DFT results

Q: What does OFR2 give for Ti2N2O (space group I4/mmm)?
A: The energy of formation is -2.15 eV per atom.

Q: What does AM05 give for Li2CsSb (space group R-3m)?
A: The mean electron mass is 0.23 electron masses.

Q: What does DFT-PBEsol give for FeB2 (iron diboride) (space group P6/mmm)?
A: The density is 6.079 g/cm³, the mean distance to the nearest neighbour is 1.900 Å, the lattice constant a is 3.034 Å, the lattice constant c is 2.655 Å and the mean distance from the Fe site to its 12 nearest neighbours is 2.198 Å.
Experimentally, FeB2 (P6/mmm) has a = 3.045, c = 3.035 Å (diffraction).

Task: estimate the PET-OMat-S (machine-learned potential) result for Mn2HgCdTe4 (space group P3m1) (remark: not the ground state).
Answer: lowest optical phonon at the zone centre (negative if imaginary) 22.00 cm⁻¹

Q: What does r2SCAN+D3(BJ)-ATM give for Cd2SeTe (space group P-4m2) (remark: doubtful)?
A: The mean electronic relative permittivity is 7.129 and the long-wavelength refractive index (mean over directions) is 2.670.

Task: estimate the TPSS result for RhTiAs (space group P-62m).
Answer: density of states within about 0.2 eV of the Fermi level 0.607 states/eV per atom

Q: What does hybrid DFT (HSE06) give for Cd2Fe3Si (space group R-3m) (+2.4% biaxial strain in the (0001) plane)?
A: The calculated band gap is 0.00 eV.

Q: What does r2SCAN+SOC give for InVTa (space group Imma)?
A: The density of states within about 0.2 eV of the Fermi level is 0.779 states/eV per atom.

Task: estimate the DFT (r2SCAN) result for AgLiP2 (space group C2/m).
Answer: calculated band gap 0.18 eV

Q: What does PET-OMat-S (machine-learned potential) give for Ni4LuGe (space group F-43m)?
A: The elastic constant C11 is 172.5 GPa, the elastic constant C12 is 122.1 GPa and the elastic constant C44 is -17.87 GPa.

Task: estimate the PET-MAD-S 1.6 (machine-learned potential) result for InSc3N2As2 (space group P3m1).
Answer: elastic constant C44 4.59 GPa, Poisson's ratio (Hill average) 0.430, longitudinal speed of sound in a polycrystal 4.800 km/s, transverse speed of sound in a polycrystal 1.681 km/s and elastic Debye temperature 207.8 K

Q: What does DFT (LDA) give for Al2Cs2Sb2S (space group C2/m)?
A: The hole mass (harmonic mean over directions) is 0.397 m_e.

Task: estimate the SCAN result for Co2PtPdSi2 (space group P4mm).
Answer: calculated band gap 0.00 eV

Q: What does HISS give for SnZr2 (space group I4/mcm)?
A: The lowest optical phonon at the zone centre (negative if imaginary) is 63.74 cm⁻¹.

Task: estimate the DFT (r2SCAN) result for SnSr2BaO (space group P4/mmm).
Answer: transverse speed of sound in a polycrystal 2.590 km/s and elastic Debye temperature 276.4 K

Task: estimate the hybrid DFT (HSE06) result for Rh3Ga (space group I4/mmm).
Answer: calculated band gap 0.00 eV

Q: What does hybrid DFT (HSE06) give for Sn2Ge2STe3 (space group R3m)?
A: The calculated smallest direct gap is 0.817 eV.

Q: What does PET-OMat-S (machine-learned potential) give for GaIn3P3Sb (space group Cm)?
A: The shear modulus (Hill average) is 26.64 GPa, the Young's modulus (Hill average) is 67.99 GPa, the Poisson's ratio (Hill average) is 0.276, the Vickers hardness (empirical estimate) is 4.022 GPa, the longitudinal speed of sound in a polycrystal is 4.246 km/s and the transverse speed of sound in a polycrystal is 2.361 km/s.

Task: estimate the hybrid DFT (HSE06) result for ScGaAlN3 (space group I4mm) (+1.6% uniaxial strain along [001], other dimensions held).
Answer: calculated band gap 2.00 eV

Q: What does DFT (r2SCAN) give for Sn2TaZrS8 (space group C2/m)?
A: The volume is 23.7 Å³ per atom.

Q: What does r2SCAN-L give for AlIn2Hf (space group I-4m2)?
A: The volume is 20.5 Å³ per atom.

Q: What does DFT (r2SCAN) give for SnCo2Zr2 (space group Cmmm)?
A: The volume is 17.4 Å³ per atom.

Q: What does MACE-MPA-0 (machine-learned potential) give for CaHfGeO5 (space group C2/c) (+3% biaxial strain in the (001) plane)?
A: The energy relative to the unstrained cell is 14.30 meV/atom and the mean in-plane stress, positive in tension is 5.338 GPa.

Q: What does r2SCAN+SOC give for beta-ZrSi (space group Cmcm)?
A: The volume is 17.6 Å³ per atom.
In experiments on ZrSi (Cmcm), the volume is 17.49 Å³/atom (diffraction).

Task: estimate the PBEsol on HSE06 bands + spin-orbit coupling result for AlBN2 (space group R3m) (pressure: 6 GPa).
Answer: electron mobility at 300 K (mean over directions) 286.2 cm²/(V s), electron mobility at 300 K (in the basal plane) 249.9 cm²/(V s) and electron mobility at 300 K (along c) 358.6 cm²/(V s)

Q: What does DFT (r2SCAN) give for Y2MgSiO6 (space group I4/m)?
A: The energy of formation is -3.46 eV per atom.

Task: estimate the PET-MAD-S 1.6 (machine-learned potential) result for SrAl2S4 (strontium thioaluminate) (space group I422).
Answer: elastic constant C44 26.50 GPa, Poisson's ratio (Hill average) 0.237, longitudinal speed of sound in a polycrystal 5.256 km/s, transverse speed of sound in a polycrystal 3.084 km/s and elastic Debye temperature 354.8 K

Task: estimate the DFT (r2SCAN) result for arsenopyrite-type RuSbS (remark: without LO-TO splitting).
Answer: top optical phonon 410 cm⁻¹

Task: estimate the PET-OMAD-S (machine-learned potential) result for Mg3GeSe4 (space group I-42m).
Answer: energy of formation -0.86 eV per atom

Q: What does DFT-PBEsol give for Ti4WRu (space group P4/mmm)?
A: The volume is 15.4 Å³ per atom.

Q: What does DFT (r2SCAN) give for Zn2TeS (space group Pmc2_1)?
A: The highest zone-centre vibration of the computed cell is 300.0 cm⁻¹ and the energy of mixing from ZnS and ZnTe in the P63mc structure is 46.55 meV/atom.

Q: What does r2SCAN+rVV10 give for ScAg2In4 (space group P4/mmm)?
A: The density of states within about 0.2 eV of the Fermi level is 0.363 states/eV per atom.